With r2SCAN, we obtain for Ta8Pd (I4/mmm) a bulk modulus of 208 GPa.
Calculations on CaY2Zn6 (P6/mmm) with r2SCAN yield a bulk modulus of 64 GPa.
With r2SCAN, we obtain for La6PdAg (I4/mmm) a bulk modulus of 35 GPa.
Calculations on pyrite-type palladium dinitride with r2SCAN yield a bulk modulus of 68 GPa.
With r2SCAN, we obtain for La6InSi2 (Immm) a bulk modulus of 42 GPa.
With r2SCAN, we obtain for CaZnSn2 (P4/mmm) a bulk modulus of 50 GPa.
Calculations on Sc2CuAu2ZnAl2 (P-4m2) with r2SCAN yield a bulk modulus of 120 GPa.
With r2SCAN, we obtain for CaPd4GaSn2 (R-3m) a bulk modulus of 76 GPa.
With r2SCAN, we obtain for Y2TiNbSi2 (P-4m2) a bulk modulus of 99 GPa.
With r2SCAN, we obtain for HfZr2Ni4Bi2Sb2 (I-42m) a bulk modulus of 113 GPa.
With r2SCAN, we obtain for LaCuZn2Ga (Imm2) a bulk modulus of 83 GPa.
With r2SCAN, we obtain for zinc(II) selenide (ZnSe) (Fm-3m) a bulk modulus of 82 GPa. In experiments on ZnSe (F-43m), the bulk modulus is 62.4 GPa.
With r2SCAN+rVV10, we obtain for C13H16N2O3 (P-1) a bulk modulus of 16 GPa.
Calculations on Zr4AgIn (Cmmm) with r2SCAN yield a bulk modulus of 93 GPa.
With r2SCAN+rVV10, we obtain for Y8ZnP3Te4 (R-3m) a bulk modulus of 73 GPa.
Calculations on Pt12Zn3Al (P4/mmm) with r2SCAN yield a bulk modulus of 239 GPa.
With r2SCAN, we obtain for La2Rh2Pd4B (P4/mmm) a bulk modulus of 140 GPa.
Calculations on Nb2AuC (R-3m) with r2SCAN yield a bulk modulus of 200 GPa.
Calculations on infinite-layer SrCuO2 (P4/mmm) with r2SCAN yield a bulk modulus of 124 GPa.
Calculations on ErCo2B2 (I4/mmm) with r2SCAN yield a bulk modulus of 157 GPa.
With r2SCAN, we obtain for AgIn2Ga (Amm2) a bulk modulus of 52 GPa.
Calculations on C14H28N2O4 (P-1) with r2SCAN+rVV10 yield a bulk modulus of 15 GPa.
Calculations on Mg3PdZn8 (R3m) with r2SCAN yield a bulk modulus of 89 GPa.
With r2SCAN, we obtain for Y2RhIr4B4 (Fmmm) a bulk modulus of 221 GPa.